DFT results

- Mg₃In₂₈CrN₃₂ (P3m1): DFT-r2SCAN shear modulus 55 GPa, tensile modulus 146 GPa
- FeGa₃O₆ (P2₁/m): r²SCAN+U shear modulus 76 GPa, tensile modulus 200 GPa
- AgMg₂InO₄ (P3̄m1), Cd-for-In substitution: the study of a defect (r²SCAN, against HSE06's band edges) energy of formation of the defect with the Fermi energy at the gap centre, in the growth limit that favours it 0.86 eV
- Sr₂IrVO₆ (I4/m): r²SCAN+U decomposition energy ΔEd (compound minus competing phases) 107 meV per atom
- ordered Na₂Ba₀.₇₅Sr₀.₂₅MgP₂O₈ (P3̄): DFT-r2SCAN calculated band-gap energy 6.06 eV
- CaNd₂Os₃Si₉ (Fmm2), neutral vacancy on the Nd sublattice, Nd-rich: DFT-r2SCAN E_form 5.20 eV
- sodium zinc orthosilicate (Pc): DFT-r2SCAN mean atomic volume 12.4 Å^3/atom [observed: volume 12.51 Å³/atom (diffraction)]
- B35 CoSn: DFT-r2SCAN (remark: another defect is cheaper) lowest E_f (antisite pair) 3.48 eV
- Sc₃TaC₂ (R3̄m): DFT-r2SCAN bulk modulus B 112 GPa
- LaC9 (C2/m): r²SCAN+rVV10 mean atomic volume 11.0 Å^3/atom
- Y₇HfW₇SiO₃₂ (P1): r²SCAN+U mean atomic volume 12.4 Å^3/atom
- HfTaAl₂ (I4/mmm): DFT-r2SCAN crystal density 9.82 g/cc, crystal binding energy relative to isolated atoms 5.71 eV atom⁻¹, density of states at the Fermi level 0.447 per eV per atom
- TaNi13Pd2Al4 (P4/m): DFT-r2SCAN shear modulus 94 GPa, tensile modulus 244 GPa
- KNa₁₁Rh₆F₃₆(101̄4) (R3): DFT-r2SCAN γ_surf 0.33 J/m2
- Al₈P₂S₉ (C2): DFT-HSE06 E_f -1.07 eV atom⁻¹
- La₇BiO₁₂ (R3̄): DFT-HSE06 calculated lowest direct bandgap 4.33 eV
- calcite calcium carbonate (R3̄c): DFT-r2SCAN crystal density 2.71 g/cc, decomposition energy ΔEd (compound minus competing phases) -223 meV per atom, crystal binding energy relative to isolated atoms 6.08 eV atom⁻¹ [observed: density 2.711 g/cm³ (calcite, 298 K), cohesive energy 2849.3 kJ/mol (298 K, standard enthalpy of atomisation)]
- BeGaAl2GeN5 (Cmc21): DFT-r2SCAN bulk modulus B 203 GPa
- NaPd₅ (P6/mmm): DFT-r2SCAN shear modulus 52 GPa, tensile modulus 137 GPa
- ZnAl₂SiN₄ (Cm): DFT-r2SCAN crystal density 4.08 g/cc, decomposition energy ΔEd (compound minus competing phases) 5 meV per atom, crystal binding energy relative to isolated atoms 5.36 eV atom⁻¹
- BeHfTe (P3̄m1): DFT-r2SCAN shear modulus 29 GPa, tensile modulus 72 GPa
- K₂BeTiO₄ (Pca2₁): r²SCAN+rVV10 bulk modulus B 72 GPa
- Ta₂PtC₂ (I4/mmm): DFT-PBEsol E_f -0.56 eV atom⁻¹
- AgMg₂AlTe₄ (I4̄): DFT-r2SCAN bulk modulus B 42 GPa